Simulation summary

| compound | symmetry | case | method | remark | net magnetic moment μ [μ_B/atom] | experimental value |
|---|---|---|---|---|---|---|
| CuRuF₆ | P3̄1c, #163 | - | DFT-PBEsol | - | 0.38 | - |
| TaTiVO₆ | P4₂nm, #102 | - | DFT-r2SCAN | - | 0.22 | - |
| Zn₂CuPdEu₄ | P6̄m2, #187 | - | r2SCAN+D3(BJ) | - | 3.81 | - |
| beta2-UNa₂F₆ | - | - | GAM | - | 0.22 | - |
| Mn₃BeTe₄ | P4̄m2, #115 | uniaxial [110] strain of +1.5% | DFT-HSE06 | - | 0.00 | - |
| SnAlFe₁₄ | Cmmm, #65 | ε_biax = -1% in the (010) plane | DFT-PBEsol | - | 1.81 | - |
| GaCo₂Fe | P4/mmm, #123 | - | PBEsol+SOC | - | 1.21 | GaCo2Fe (Heusler): saturation moment per atom = 1.26 μB |
| C14H16Cu2N8S4 | P-1 | at 1 GPa | r2SCAN+rVV10 | - | 0.05 | - |
| C₁₂H₁₄MnN₄O₁₄ | P1̄, #2 | at 0.5 GPa | r2SCAN+rVV10 | - | 0.11 | - |
| AlCuCo₂ | P4/mmm, #123 | - | PBEsol+SOC | - | 0.47 | - |
| PtMnGe | P6₃/mmc, #194 | - | DFT-HSE06 | - | 1.39 | PtMnGe (P-62c): saturation moment per atom = 1.1 μB (powder, 1.8 K, SQUID magnetometry) |
| SrCr2O5 | P21/m | on the lattice of SrV2O5 | TASK | - | 0.05 | - |
| Au₂NpGe₂ | I4/mmm, #139 | uniaxial [100] strain of +0.75% | DFT-r2SCAN | not the ground state; doubtful: the cells may be in different spin or electronic states, so their differences needn't come from the stated change | 0.80 | - |
| Rh₄Co₄W | Cm, #8 | - | DFT-r2SCAN | - | 0.99 | - |
| Ag₃Ti₅ | P4/mmm, #123 | - | DFT-r2SCAN | - | 0.14 | - |
| VAu4 | C2/m | -0.8% biaxial strain in the (001) plane | DFT-r2SCAN | - | 0.00 | unstrained VAu4 (I4/m): saturation moment per atom = 0.2013 μB (pulsed-field magnetization) |